First-principles data

We ran r²SCAN+D3(BJ) on Ga7 In1 S2 Se6 (P3m1) (+2% axial strain along [11-20] at fixed cross-section) and found that its min. optical phonon freq. at Γ (imag. as negative) is 11.30 cm-1.

We ran HSE06 on PdCu (R-3m) (on the lattice of PdAg) and found that its computed energy band gap is 0.00 eV. Experiment gives unstrained PdCu (Pm-3m) a band gap of 0 eV (metallic, no gap).

When TiZr3Ga2 (Fmm2) is calculated with MACE-MPA-0 (machine-learned potential), the bulk modulus B is 88 GPa.

We ran PET-OMat-S (machine-learned potential) on Al4 Co4 Ge1 Si1 (C2/m) and found that its aggregate shear-wave velocity V_S is 3.912 km/s and its Debye temperature from elastic wave velocities is 546.5 K.

When HfCoCuAl intermetallic (Pmm2) (same cell size and shape as TiCoCuAl) is calculated with r2SCAN, the average DOS within approximately ±0.2 eV of the Fermi level is 0.561 states/eV per atom, the mean carrier speed at the Fermi energy is 4.281 10⁵ m/s, the direction-averaged ω_p is 5.047 eV and the (ρλ)_avg over directions is 9.561 10⁻¹⁶ Ω m².

When zinc telluride (ZnTe) (ε_[111] = +0.8%, uniaxial) is calculated with PBEsol (remark: doubtful), the average ε_∞ is 9.134 and the polarization-averaged long-wavelength refractive index is 3.022. Measurements on unstrained ZnTe (cubic (-43m), F-43m) find a refractive index of 2.91 (at 700 nm). Measurements on unstrained ZnTe (cubic, F-43m) find an electronic permittivity of 7.3 (300 K).

We ran r2SCAN on radium calcium palladium oxide (RaCaPd2O6) (P3m1) and found that its density ρ is 6.345 g/cm³, its average nearest-neighbour interatomic distance is 2.104 Å, its unit-cell parameter a is 5.707 Å, its length of lattice vector c is 5.334 Å and its mean distance between the calcium site and the 3 closest atoms is 2.320 Å.

We ran optB86b-vdW on As4 Ga2 In3 P1 (Cm) (remark: doubtful: it includes the strain energy of another functional's geometry) and found that its ΔE_f is -0.22 eV/atom.